compound  space group  system  theory  remark  computed band gap E$_g$ [eV]  measured
Al5 Ir1 Rh4  P4/m, No. 83  -  PBEsol  -  0.00  -
Al1 Ga1 In2 N4  P3m1, No. 156  20% unlike-species pairs, P3m1 ordering  HSE06@PBE  -  1.47  -
As1 In3 P2  Cm, No. 8  50% unlike-species pairs, Cm ordering  GW (G₀W₀@PBE)  -  0.77  -
hexagonal La2O3  P-3m1  +3% biaxial strain in the (0001) plane  HSE06@PBE  -  5.36  unstrained La2O3 (P-3m1): band gap 5.4 eV
Cu3 O4 Ti1  P2/m, No. 10  under 4.5 GPa  HSE06  -  1.96  Cu3 O4 Ti1 (phase not stated) at ambient pressure: optical gap 2.15 eV (powder, Tauc plot with exponent 1/2, UV-Vis DRS Tauc plot)
Na2O  Pn-3m  on the lattice of Ag2O  r2SCAN  -  1.20  -
O9 Te1 W2  Cmmm, No. 65  under uniaxial strain of -3.6% in the [001] direction  HSE06@PBE  -  2.37  -
Ge11 Si1  Cm, No. 8  (010) in-plane biaxial strain of +0.5%  PBEsol  doubtful: the gap is so narrow that the bands may be crossed or inverted  0.06  -
Pb2SnTiO6  Fm-3m  -  HSE03  -  3.96  -
Nb1 O4 Sc1  P$\bar{4}$m2, No. 115  using the YNbO$_4$ cell parameters  B3LYP  -  3.59  unstrained Nb1 O4 Sc1 (monoclinic wolframite-type, P2/c): band gap 4.8 eV (powder, UV-vis diffuse reflectance)
Hg1 Mg2 S3  P6$_3$mc, No. 186  -  PBE0@PBE  -  2.73  -
ilmenite-type LiNbO$_3$  R$\bar{3}$, No. 148  -  GW (G₀W₀@PBE)  -  5.74  LiNbO3 (R3c): band gap 4.0 eV (approximate value)
WGeSi  Cmcm  +2% biaxial strain in the (010) plane  PBE  -  0.00  -
corundum-type In$_2$O$_3$  R$\bar{3}$c, No. 167  (0001) in-plane biaxial strain of -2%  PBE  -  1.08  unstrained In2O3 (corundum type, R-3c): band gap 3.0 eV (approximate)
Al1 B1 Ga1 N3  Amm2, No. 38  -  HSE06  -  3.23  -
Al1 In1 N4 Sc2  P2/m, No. 10  -3% equibiaxial strain in (010), other strain components zero  LDA (VWN)  -  1.27  -